Calculated properties

compound  space group  case  experimental value  method  volume [Å³/atom]
InGa3Se3S  P3m1  +0.75% biaxial strain in the (0001) plane  -  PBE+D3(BJ)  25
tetragonal Fe2CoNi  P4/mmm  +1% biaxial strain in the (100) plane  -  DFT (PBEsol)  11
monoclinic ordered Si0.5Ge0.5  P21/m  -2% biaxial strain in the (001) plane  -  DFT (r2SCAN)  21
monoclinic Zr3Ti4N7  C2/m  -  -  WC  11
monoclinic Ca2Ag3Ga3  Pm  +3% biaxial strain in the (010) plane  -  PET-OMat-S (machine-learned potential)  22
Cu2InGaS4  I-4  -  -  DFT-LDA  19
rhombohedral Li4MnCo3O8  R-3m  -3% biaxial strain in the (0001) plane  -  PET-OMat-S (machine-learned potential)  8
orthorhombic ScPb2TaO6  Pmm2  -  -  SevenNet-l3i5 (machine-learned potential)  14
monoclinic InZnSiN3  Cc  -  -  DFT (PBEsol)  12
cubic Laves phase MgZn2  -  -2% biaxial strain in the (001) plane  unstrained MgZn2 (P63/mmc): volume = 16.23 Å³/atom (diffraction)  DFT (PBEsol)  15
trigonal In3Al3N2As4  P3m1  -  -  DFT (PBEsol)  21
tetragonal TaSF2  P4/mmm  -1% biaxial strain in the (001) plane  -  DFT-LDA  18
cubic HgHF  F-43m  -  -  PET-MAD-S 1.6 (machine-learned potential)  13
Ga3AlO6  Cm  +2% biaxial strain in the (001) plane  -  DFT (PBE)  11
rhombohedral yttrium oxyfluoride  R-3m  -  volume = 13.10 Å³/atom (diffraction)  DFT (PBEsol)  13
tetragonal ordered Cd0.5Zn0.5O  P-4m2  -1.5% uniaxial strain along [100]  -  CHGNet 0.3.0 (machine-learned potential)  15
tetragonal LaTiO2S  P4/mmm  at 2 GPa  -  DFT (PBE)  15
monoclinic Ge5Si9  C2  +0.8% biaxial strain in the (001) plane  -  Tersoff (force field)  21
hexagonal HgGa5  P-6m2  -  -  DFT (r2SCAN)  20
ZnSiN2  R3m  -2.4% biaxial strain in the (0001) plane  -  PET-MAD-S 1.6 (machine-learned potential)  10
rhombohedral Ga3AlP3As  R3m  -1.5% biaxial strain in the (11-20) plane  -  DFT (PBEsol)  20
orthorhombic SnGeSi2O8  Cmm2  +1.6% biaxial strain in the (100) plane  -  rigid-ion Morse (force field)  10
cubic Nb3Sn (triniobium tin)  Pm-3m  at 6 GPa  Nb3Sn (Pm-3n) at ambient pressure: volume = 18.33 Å³/atom (diffraction)  DFT (PBE)  18
ferroelectric lithium tantalate  R3c  +0.8% uniaxial strain along [0001]  unstrained LiTaO3 (R3c): volume = 10.57 Å³/atom (293 K, diffraction)  DFT (PBEsol)  11
monoclinic Ir3Ni3Cd8  C2/m  +1.6% biaxial strain in the (010) plane  -  SevenNet-0 (machine-learned potential)  18
HfZrTi2O8  C222  -1% biaxial strain in the (100) plane  -  vdW-DF  13
hexagonal Ca2GeO4 (calcium orthogermanate)  P63mc  -  Ca2GeO4 (Pnma): volume = 14.46 Å³/atom (295 K, diffraction)  DFT (PBEsol)  15
rhombohedral Ge4SnSiN8  R3m  -1% biaxial strain in the (0001) plane  -  PET-OMat-S+D3(BJ) (machine-learned potential)  10
hexagonal WTaTe4  P-6m2  -  -  rev-vdW-DF2  26
hexagonal ordered Si0.5Sn0.5  P63mc  -  -  DFT (PBE)  28
rhombohedral CoNi3Si8  R-3m  +1% biaxial strain in the (0001) plane  -  DFT (PBE)  13
orthorhombic Cr2Ni6P3  Pmmn  -  -  DFT (PBE)  11